According to r²SCAN, α-cristobalite silica (P41212) has an elastic modulus C44 of 75.96 GPa, a Voigt-Reuss-Hill Poisson ratio ν_VRH of -0.245, a longitudinal sound velocity vl (polycrystalline) of 5.526 km/s, a polycrystalline transverse sound velocity of 4.274 km/s and a Debye temperature derived from elastic moduli of 558.8 K. As measured, it has a C44 of 67.2 GPa (Brillouin scattering), a Poisson's ratio of -0.16 (α-cristobalite, average over directions) and a Debye temperature of 475 K (α-cristobalite, calorimetric, low-temperature limit, approximate). As measured, SiO2 (amorphous) has a longitudinal speed of sound of 5.95 km/s (isotropic glass) and a transverse speed of sound of 3764 m/s (293 K). According to PET-MAD-S 1.6 (machine-learned potential), Ca4SbTe2Cl (I4/mmm) has an elastic modulus C44 of 20.38 GPa, a maximum phonon frequency at Γ (simulation cell) of 190.5 1/cm, a Voigt-Reuss-Hill Poisson ratio ν_VRH of 0.210, a longitudinal sound velocity vl (polycrystalline) of 4.233 km/s, a polycrystalline transverse sound velocity of 2.565 km/s and a Debye temperature derived from elastic moduli of 267.7 K. At the PET-MAD-S 1.6 (machine-learned potential) level, Cd2SnS2Te (P3m1) shows an elastic modulus C44 of 19.95 GPa, a Voigt-Reuss-Hill Poisson ratio ν_VRH of 0.346, a longitudinal sound velocity vl (polycrystalline) of 3.627 km/s, a polycrystalline transverse sound velocity of 1.760 km/s and a Debye temperature derived from elastic moduli of 203.9 K. At the PET-OMAD-S (machine-learned potential) level, TiRuNiAl (P4mm) shows an elastic modulus C44 of 80.36 GPa, a Voigt-Reuss-Hill Poisson ratio ν_VRH of 0.284, a longitudinal sound velocity vl (polycrystalline) of 6.398 km/s, a polycrystalline transverse sound velocity of 3.516 km/s and a Debye temperature derived from elastic moduli of 494.9 K. At the PET-OMat-S (machine-learned potential) level, Ti3Zn2Ge (P4/mmm) shows an elastic modulus C44 of 75.49 GPa, a Voigt-Reuss-Hill Poisson ratio ν_VRH of 0.330, a longitudinal sound velocity vl (polycrystalline) of 5.136 km/s, a polycrystalline transverse sound velocity of 2.587 km/s and a Debye temperature derived from elastic moduli of 345.6 K. According to MACE-MPA-0 (machine-learned potential), Zr3Nb2TiN6 (P3m1) has an elastic modulus C44 of 140.5 GPa, a Voigt-Reuss-Hill Poisson ratio ν_VRH of 0.257, a longitudinal sound velocity vl (polycrystalline) of 8.275 km/s, a polycrystalline transverse sound velocity of 4.733 km/s and a Debye temperature derived from elastic moduli of 698.7 K. At the MACE-MPA-0 (machine-learned potential) level, Ba3Lu2O7 (I4/mmm) shows an elastic modulus C44 of 31.44 GPa, a Voigt-Reuss-Hill Poisson ratio ν_VRH of 0.294, a longitudinal sound velocity vl (polycrystalline) of 4.484 km/s, a polycrystalline transverse sound velocity of 2.420 km/s and a Debye temperature derived from elastic moduli of 310.7 K. At the SevenNet-l3i5 (machine-learned potential) level, Ba2PtZnN (P4/mmm) shows an elastic modulus C44 of 19.59 GPa, a Voigt-Reuss-Hill Poisson ratio ν_VRH of 0.260, a longitudinal sound velocity vl (polycrystalline) of 3.619 km/s, a polycrystalline transverse sound velocity of 2.060 km/s and a Debye temperature derived from elastic moduli of 231.3 K. According to MACE-MPA-0 (machine-learned potential), Sc2ZrAlN (P4/mmm) has an elastic modulus C44 of 82.20 GPa, a Voigt-Reuss-Hill Poisson ratio ν_VRH of 0.212, a longitudinal sound velocity vl (polycrystalline) of 7.093 km/s, a polycrystalline transverse sound velocity of 4.288 km/s and a Debye temperature derived from elastic moduli of 546.6 K. At the MACE-MPA-0 (machine-learned potential) level, TaSiSb (P4/nmm) shows an elastic modulus C44 of 112.0 GPa, a Voigt-Reuss-Hill Poisson ratio ν_VRH of 0.265, a longitudinal sound velocity vl (polycrystalline) of 5.565 km/s, a polycrystalline transverse sound velocity of 3.149 km/s and a Debye temperature derived from elastic moduli of 395.7 K. According to GGA-PBEsol, MgZrAuAg (F-43m) has an elastic modulus C44 of 60.43 GPa, a Voigt-Reuss-Hill Poisson ratio ν_VRH of 0.352, a longitudinal sound velocity vl (polycrystalline) of 4.218 km/s, a polycrystalline transverse sound velocity of 2.018 km/s and a Debye temperature derived from elastic moduli of 256.2 K. At the PET-OMAD-S+D3(BJ) (machine-learned potential) level, Ba2GeI6 (R-3m) shows an elastic modulus C44 of 8.57 GPa and a Voigt-Reuss-Hill Poisson ratio ν_VRH of 0.316. At the SevenNet-0 (machine-learned potential) level, ordered W0.5Mo2.5Al (P-4m2) shows an elastic modulus C44 of 73.87 GPa, a Voigt-Reuss-Hill Poisson ratio ν_VRH of 0.334, a longitudinal sound velocity vl (polycrystalline) of 6.195 km/s, a polycrystalline transverse sound velocity of 3.090 km/s and a Debye temperature derived from elastic moduli of 414.4 K. At the PET-MAD-S 1.6 (machine-learned potential) level, Rb3YI6 (R-3) shows an elastic modulus C44 of 4.78 GPa, a Voigt-Reuss-Hill Poisson ratio ν_VRH of 0.305, a longitudinal sound velocity vl (polycrystalline) of 2.076 km/s, a polycrystalline transverse sound velocity of 1.100 km/s and a Debye temperature derived from elastic moduli of 98.49 K. At the GGA-PBEsol level, AgNiP (P-6m2) shows an elastic modulus C44 of -0.13 GPa. According to PET-MAD-S 1.6 (machine-learned potential), LaYGeSe (R3m) has an elastic modulus C44 of 44.40 GPa, a Voigt-Reuss-Hill Poisson ratio ν_VRH of 0.243, a longitudinal sound velocity vl (polycrystalline) of 4.301 km/s, a polycrystalline transverse sound velocity of 2.506 km/s and a Debye temperature derived from elastic moduli of 273.7 K. According to PET-OMAD-S (machine-learned potential), KLaSe2 (P-3m1) has an elastic modulus C44 of 13.11 GPa, a Voigt-Reuss-Hill Poisson ratio ν_VRH of 0.289, a longitudinal sound velocity vl (polycrystalline) of 3.317 km/s, a polycrystalline transverse sound velocity of 1.807 km/s and a Debye temperature derived from elastic moduli of 189.2 K. At the PET-OMAD-S (machine-learned potential) level, ordered SrS0.25Se0.75 (P4/mmm) shows an elastic modulus C44 of 20.61 GPa, a Voigt-Reuss-Hill Poisson ratio ν_VRH of 0.248, a longitudinal sound velocity vl (polycrystalline) of 4.381 km/s, a polycrystalline transverse sound velocity of 2.535 km/s and a Debye temperature derived from elastic moduli of 272.8 K. According to GGA-PBEsol, In7N2P4As (R3m) has an elastic modulus C44 of 26.46 GPa, a Voigt-Reuss-Hill Poisson ratio ν_VRH of 0.323, a hardness (Vickers, empirical estimate) of 4.401 GPa, a longitudinal sound velocity vl (polycrystalline) of 4.559 km/s, a polycrystalline transverse sound velocity of 2.329 km/s and a Debye temperature derived from elastic moduli of 274.2 K. At the PET-MAD-S 1.6+D3(BJ) (machine-learned potential) level, Ba2AuAs (R-3m) shows an elastic modulus C44 of 24.05 GPa, a Voigt-Reuss-Hill Poisson ratio ν_VRH of 0.249, a longitudinal sound velocity vl (polycrystalline) of 2.941 km/s, a polycrystalline transverse sound velocity of 1.701 km/s and a Debye temperature derived from elastic moduli of 169.2 K. At the MACE-MPA-0 (machine-learned potential) level, TaPd2Ga (P4/mmm) shows an elastic modulus C44 of 81.40 GPa, a Voigt-Reuss-Hill Poisson ratio ν_VRH of 0.344, a longitudinal sound velocity vl (polycrystalline) of 4.468 km/s, a polycrystalline transverse sound velocity of 2.182 km/s and a Debye temperature derived from elastic moduli of 292.0 K. At the PET-OMAD-S (machine-learned potential) level, InAu2Sb (R-3m) shows an elastic modulus C44 of 30.51 GPa, a Voigt-Reuss-Hill Poisson ratio ν_VRH of 0.422, a longitudinal sound velocity vl (polycrystalline) of 2.892 km/s, a polycrystalline transverse sound velocity of 1.063 km/s and a Debye temperature derived from elastic moduli of 128.0 K. According to PET-OMAD-S (machine-learned potential), Na2CaSnCl6 (R3) has an elastic modulus C44 of 11.27 GPa, a Voigt-Reuss-Hill Poisson ratio ν_VRH of 0.344, a longitudinal sound velocity vl (polycrystalline) of 3.767 km/s, a polycrystalline transverse sound velocity of 1.838 km/s and a Debye temperature derived from elastic moduli of 205.7 K. According to GGA-PBEsol, chalcopyrite copper indium sulfide has an elastic modulus C44 of 38.68 GPa, a Voigt-Reuss-Hill Poisson ratio ν_VRH of 0.343, a longitudinal sound velocity vl (polycrystalline) of 4.790 km/s, a polycrystalline transverse sound velocity of 2.341 km/s and a Debye temperature derived from elastic moduli of 284.7 K. Experiment gives it a Debye temperature of 273 K (roquesite, extrapolated to 0 K).